Computed values

Within HSE12s, LaCrCl2F4 [#139] (+1% biaxial strain parallel to (001)) is found to have a magnetic moment of 0.38 μ_B/atom.

ordered LiSn0.5Ge0.5S2 [#8] was studied in DFT (PBEsol), where its a equals 7.787 Å, its b equals 9.155 Å, its cell length c equals 5.888 Å, its ρ_calc equals 3.397 g/cc, its ⟨dNN⟩ equals 2.335 Å and its angle between the a and c axes of the conventional cell equals 129.0 degrees.

Within DFT (PBEsol), MgGa2Te4 [#97] (at 4 GPa) is found to have a D(E) averaged from about 0.2 eV below to about 0.2 eV above EF of 0.108 states/eV per atom.

Pd2AuTe6 [#162] (P-31m ordering, 67% unlike pairs) was studied in DFT (PBEsol), where its mean atomic volume equals 24.4 Å^3/atom.

Within mBJ, Sr2LuSbO6 [#12] (remark: doubtful) is found to have a hole effective mass mh* harmonically averaged over directions of 1.676 m_e.

Within PET-OMat-S (machine-learned potential), La2Ru3CoZn4 [#115] is found to have a mean atomic volume of 18.5 Å^3/atom.

Nb [#227] was studied in r²SCAN+SOC, where its D(E) averaged from about 0.2 eV below to about 0.2 eV above EF equals 0.957 states/eV per atom.

Ti5Mo4Al [#123] was studied in EAM (force field), where its GH equals 65.68 GPa, its E_Hill equals 171.3 GPa, its c11 equals 223.4 GPa, its c12 equals 116.5 GPa, its c13 equals 116.9 GPa and its c33 equals 176.4 GPa.

Ni2AuAgPb4 [#10] was studied in WC, where its mean atomic volume equals 21.4 Å^3/atom.

Within PBEsol+DMFT, CrV2NbN4 [C2/m] is found to have a largest local d moment surviving at long times in the paramagnet of 2.133 μB and a largest instantaneous d-electron local moment of 2.571 μB.

Within SevenNet-l3i5 (machine-learned potential), Co2Cu2Ni3 [#8] (remark: without LO-TO splitting) is found to have a maximum zone-center phonon frequency (no LO-TO splitting) of 282 cm^-1.

Within WC, K2PdF3Cl [Amm2] is found to have a minimum optical phonon frequency ω_min at the Γ point (imaginary modes negative) of 75.16 cm^-1.

Within SevenNet-l3i5 (machine-learned potential), Nb3TiN3 [#71] is found to have a heat of formation of -1.08 eV atom⁻¹.

Within DFT (r2SCAN), VMnCo4Ga2 [R-3m] (-1.5% biaxial strain in the (0001) plane) is found to have a lattice strain Δd/d0 of the (0001) planes of 0.902 %.

Within DFT (r2SCAN), Ag8Pb [#139] is found to have a heat of formation of 0.04 eV atom⁻¹.

ordered FeCo2Al0.5Ga0.5 [#129] was studied in DFT (r2SCAN), where its heat of formation equals -0.35 eV atom⁻¹.

Within PET-OMAD-S (machine-learned potential), ordered InP0.25As0.25Sb0.5 [#5] is found to have a mean atomic volume of 30.4 Å^3/atom.

Li6H2ClF3 [#8] was studied in SevenNet-0 (machine-learned potential) (remark: doubtful: it relaxed to a cell whose proportions differ from the given one's by over 8%), where its minimum optical phonon frequency ω_min at the Γ point (imaginary modes negative) equals 119.8 cm^-1.

Within DFT (r2SCAN), VPd2Au [#166] is found to have a D(E) averaged from about 0.2 eV below to about 0.2 eV above EF of 0.863 states/eV per atom and a mean Fermi velocity ⟨vF⟩ of 4.276 10⁵ m/s.

Within DFT (LDA), Ti2NbAl9 [#12] (ε_biax = +3% in the (001) plane, all other strains zero) is found to have a D(E) averaged from about 0.4 eV below to about 0.4 eV above EF of 0.377 states/eV per atom.

RbMgCuTe2 [I-4m2] (+2% uniaxial strain along [110]) was studied in DFT (PBEsol), where its elastic strain energy equals 0.877 meV/atom and its uniaxial tensile stress (negative in compression) equals 0.496 GPa.

PtCu5 [#10] was studied in MACE-MPA-0 (machine-learned potential) (remark: without LO-TO splitting), where its maximum zone-center phonon frequency (no LO-TO splitting) equals 237 cm^-1.

ScHOSe [#11] was studied in MS2, where its electron effective mass equals 1.30 m_e.

PbSnCdSe3 [#107] was studied in DFT (r2SCAN), where its mean atomic volume equals 27.0 Å^3/atom.

Within optB88-vdW, LaNiO4 [#2] is found to have a magnetic moment of 0.14 μ_B/atom.

Within MACE-MPA-0 (machine-learned potential), Ta5Nb [#164] (remark: without LO-TO splitting) is found to have a maximum zone-center phonon frequency (no LO-TO splitting) of 169 cm^-1.

Zn4InPbSi2As8 [Amm2] (+1% uniaxial strain along [010]) was studied in GAM, where its D(E) averaged from about 0.4 eV below to about 0.4 eV above EF equals 0.371 states/eV per atom, its elastic strain energy equals 0.333 meV/atom and its uniaxial tensile stress (negative in compression) equals 0.564 GPa.

B2 RuAl (applied [001]–[110] shear of +1.5%) was studied in hybrid DFT (HSE06), where its calculated bandgap equals 0.00 eV. As measured, unstrained RuAl (Pm-3m) has a band gap of 0 eV (metallic, no gap).

Within r²SCAN+rVV10, Au2Pd3NiIn2 [Amm2] (remark: doubtful: it includes the strain energy of another functional's geometry) is found to have a heat of formation of -0.32 eV atom⁻¹.

Within BLYP, Ir5Co [#38] (moments alternating up-down-up-down) (remark: doubtful) is found to have an energy relative to the state initialized with parallel spins of 23.81 meV per Co atom.

Within DFT (r2SCAN), ordered Hf0.5Zr0.5In3 [#129] is found to have a mean atomic volume of 22.2 Å^3/atom.

NbPt5Zn2 [#139] was studied in DFT (PBEsol), where its mean atomic volume equals 14.7 Å^3/atom.